{"formula": "LiSr3Pd", "sg": "Pnma, No. 62", "case": "(102) slab", "xc": "r²SCAN", "surface energy per unit area [J/m²]": 0.36}
{"formula": "WRh7", "sg": "C2/m, No. 12", "xc": "r²SCAN", "total magnetic moment per atom [μB per atom]": 0.00}
{"formula": "orthorhombic LaGaO3", "case": "(121) slab", "xc": "r2SCAN+rVV10", "surface energy per unit area [J/m²]": 1.50}
{"formula": "LaCuGe2", "sg": "Cmcm, No. 63", "xc": "r²SCAN", "volume [Å3/atom]": 20.1}
{"formula": "NaYO2", "sg": "C2/c, No. 15", "xc": "r²SCAN", "total magnetic moment per atom [μB per atom]": 0.00}
{"formula": "CsVO3", "sg": "Pbcm, No. 57", "xc": "r²SCAN", "volume [Å3/atom]": 19.4, "measured": "volume 19.11 Å³/atom (diffraction)"}
{"formula": "Cu3SbSe3", "sg": "Pnma", "case": "(110) surface", "xc": "r²SCAN", "remark": "perhaps lowered by a distortion", "surface energy per unit area [J/m²]": 0.26}
{"formula": "HgZn2Se3", "sg": "Cc, No. 9", "xc": "r2SCAN+rVV10", "shear modulus [GPa]": 23, "Young's modulus of elasticity [GPa]": 61}
{"formula": "Ag2GeTe2Se", "sg": "Cmc21, No. 36", "xc": "r2SCAN+rVV10", "density [g/cm^3]": 5.98, "energy relative to the most stable decomposition products [meV atom⁻¹]": 44, "cohesive energy [eV atom⁻¹]": 3.10}
{"formula": "Sn(SCN)F", "sg": "Pnma, No. 62", "case": "lithium interstitial", "xc": "r2SCAN+rVV10, against HSE06's band edges", "donor ionisation energy (E_C − E_D) [eV]": 1.00, "min(E_T − E_V, E_C − E_T) for the deepest defect level [eV]": 1.00}
{"formula": "Nb5B6", "sg": "Cmmm, No. 65", "case": "rich: B", "xc": "r²SCAN", "surface formation energy of the most favourable termination of the easiest face at the B-rich extreme [J/m²]": 2.90, "work function of the most stable termination of the lowest-energy surface in the B-rich limit [eV]": 5.37}
{"formula": "zinc-blende InP", "xc": "r2SCAN+rVV10", "elongation of the equilibrium crystal shape": 1, "flatness of the Wulff construction": 1, "area fraction of the dominant facet family in the Wulff shape [%]": 93, "surface energy weighted by Wulff facet area fractions [J/m²]": 0.86, "energy of formation for a particle 5 nanometres in size [eV atom⁻¹]": -0.172, "Wadell sphericity of the Wulff polyhedron": 0.92, "measured": "surface energy 0.86 J/m² (single crystal, (110) face, indentation bend fracture)"}
{"formula": "BaBi2", "sg": "P21/m", "xc": "r2SCAN+rVV10", "ΔH_f [eV atom⁻¹]": -0.82}
{"formula": "BaGeN2", "sg": "Pbca, No. 61", "xc": "r²SCAN", "bulk modulus K [GPa]": 114}
{"formula": "ErPd3S4", "sg": "Pm-3n", "case": "(211) surface", "xc": "RPBE", "work function Φ [eV]": 4.91}
{"formula": "MgSb4O8", "sg": "P-1, No. 2", "xc": "r²SCAN", "total magnetic moment per atom [μB per atom]": 0.00}